Calculated properties

- Ba5CoMn3O11 (R3m): r2SCAN formation energy -2.40 eV/atom
- TiCo3B2 (P6/mmm): PBE volume 9.8 Å³/atom
- YFe2Ge2 (I4/mmm): r2SCAN magnetic moment 1.06 μB/atom
- VBr2 (P-3m1): r²SCAN+rVV10 formation energy -1.28 eV/atom [lab value: formation enthalpy -83 kcal/mol (CdI2 type, 298 K)]
- NaFeO2 (I-42d): r2SCAN magnetic moment 0.00 μB/atom [lab value: NaFeO2 (R-3m): saturation moment per atom 1.25 μB (in a saturating field, pulsed-field magnetization to 25 T)]
- ZnCoF6 (R-3), element: Li: r²SCAN+U mean binding energy of Li in the voids 6.02 eV per atom, mean voltage on filling with Li 6.02 V, swelling on filling with Li 12.6 %, Li atoms taken up per formula unit 1, energy above rivals once filled with Li 36 meV per atom
- MgNiTe (F-43m): r2SCAN magnetic moment 0.00 μB/atom
- NaLi2Cl3 (P21/c): PBEsol formation energy -1.83 eV/atom